| Compound | Symmetry | System | Theory | Remark | Result | experimental value |
|---|---|---|---|---|---|---|
| wurtzite ZnTe | P63mc, no. 186 | (10-10) slab, 11.1 Å film | DFT-PBEsol | - | valence band maximum below the vacuum level 5.16 eV | ZnTe (cubic): ionisation energy 5.76 eV (298 K, photoelectric threshold) |
| Co2B | I4/mcm, no. 140 | (101) slab, 6.4 Å film | optB88-vdW | - | electron work function 4.73 eV | - |
| CuZnS2 | P3m1, no. 156 | gold-for-copper substitution (Au_Cu), under +2% of biaxial strain in the (0001) plane, 1 in 9 | DFT-PBE | doubtful: it includes the strain energy of another functional's geometry | substitution energy E_sub 0.74 eV | - |
| Li3Mo2AlO6 | C2/m, no. 12 | (100) slab, 9.0 Å film | DFT (LDA) | - | density of states within about 0.2 eV of the Fermi energy 0.340 states/eV per atom | - |
| MnReNi4In2 | P4/mmm | - | DFT-PBEsol | - | density of states within about 0.4 eV of the Fermi energy 0.817 states/eV per atom; spin polarization P close to the Fermi level -12.35 %; largest local spin magnetic moment μ_spin 3.756 μ_B | - |
| TaTi2Se6 | - | phosphorus-for-selenium substitution (P_Se) (next to 3 Ti) in a sheet, 8.33% P | DFT-r2SCAN | - | distance between the outermost atomic planes 3.131 Å; average distance from the dopant site to its 3 nearest neighbors 2.390 Å; relative variation of the area per atom 0.302 % | - |
| Be4PdZn | F-43m | In substituting for Zn, 1 in 4 | DFT-PBE | - | density of states within about 0.4 eV of the Fermi energy 0.156 states/eV per atom | - |
| Ru2Al3 | I4/mmm | (001) surface, 21.4 Å film | optB86b-vdW | doubtful: it includes the strain energy of another functional's geometry | specific surface energy 1.51 J m-2 | - |
| Li2VO2 | C2/m, no. 12 | neutral lithium-site vacancy (v_Li), 30-atom cell | DFT-PBEsol | doubtful: the cells may differ in a second way, such as a distortion that only some of them made, so their differences needn't come from the stated change | net magnetic moment of the simulation cell (spin only) 0.125 μ_B; largest local spin magnetic moment μ_spin 2.010 μ_B | - |
| ordered BiBr0.5ClI1.5 | - | 2D form | revPBE+D3(BJ) | doubtful: it includes the strain energy of another functional's geometry | ΔE_mix vs. isostructural 2D Bi2Br3I3 and 2D Bi2Cl3I3 0.326 meV/atom | - |
| RbSrCO3F | P-6m2, no. 187 | (11-20) slab, 13.2 Å film | DFT-r2SCAN | - | average nearest-neighbor distance ⟨dNN⟩ 1.842 Å; slab thickness d between the centres of the outermost atoms 12.67 Å; shortest nearest-neighbor distance 1.263 Å | - |
| Si3GeN4O2 | P1 | - | DFT-r2SCAN | - | crystallographic density Dx 3.303 g/cm^3; average nearest-neighbor distance ⟨dNN⟩ 1.677 Å; lattice parameter a 4.919 Å; length of lattice vector b 5.284 Å; cell parameter along the c axis 5.296 Å; average bond length from Ge to its 4 closest atoms 1.808 Å | - |
| ordered Ga0.25Al0.75P0.75As0.25 | R3m, no. 160 | (11-20) slab, 5.8 Å film | DFT-HSE06 | doubtful: the step to a band edge, which was taken from another method's bands, may not hold here | electron affinity 4.93 eV | - |
| ordered In0.5Ga0.5P | P3m1, no. 156 | (11-20) slab, 8.0 Å film | r²SCAN+D3(BJ) | - | specific surface energy 0.78 J m-2 | - |
| Al2CS | R3m, no. 160 | (11-20) slab, 6.8 Å film | DFT-PBE | - | valence band maximum below the vacuum level 4.18 eV | - |
| WGeSi | Cm | neutral W vacancy (next to 8 Ge and 2 Si), 36-atom cell | DFT-r2SCAN | - | mean radial shift ⟨Δr⟩ of the defect's first neighbours (negative if inward) -0.049 Å; largest displacement of a host atom 0.102 Å | - |
| Ni2GaAl2 | P3m1, no. 156 | (11-20) slab, 6.0 Å film | DFT (LDA) | - | electron work function 4.78 eV | - |
| ordered Cs0.5K0.5HF2 | I422, no. 97 | - | PET-MAD-S 1.6+D3(BJ) (machine-learned potential) | - | highest Γ-point phonon frequency of the simulation cell 1511 cm^-1; mixing energy relative to CsHF2 and KHF2 in the I4/mcm structure 35.02 meV/atom | - |
| NaBS2 | P21/c, no. 14 | (110) slab, 8.5 Å film | DFT-HSE06 | - | electron affinity 2.66 eV | - |
| Y3Au2 | P4/mbm, no. 127 | (100) slab, 8.0 Å film | DFT-PBEsol | - | theoretical Eg 0.00 eV | - |
| 2H-SiC | P63mc | (11-20) surface, 6.2 Å film, hydrogen-capped | PBE+D3 | - | valence band maximum below the vacuum level 5.30 eV | - |
| B2NP | R3m | - | DFT-PBEsol | doubtful: the gap is so narrow that the bands may be crossed or inverted | theoretical Eg 0.06 eV | - |
| ordered PbS0.5Se0.5 | R-3m, no. 166 | - | HSE06@PBE | - | theoretical largest energy gap near the Fermi level 0.980 eV; theoretical highest occupied to lowest unoccupied eigenvalue gap 0.980 eV | PbS0.5Se0.5 (alloy, Fm-3m): band gap 0.33 eV (300 K) |
| In4P3Sb | I-42m | neutral P vacancy (site 2 of 2), 32-atom cell, from the pure elements | PBE+D3(BJ) | doubtful: it includes the strain energy of another functional's geometry | formation enthalpy 2.02 eV | - |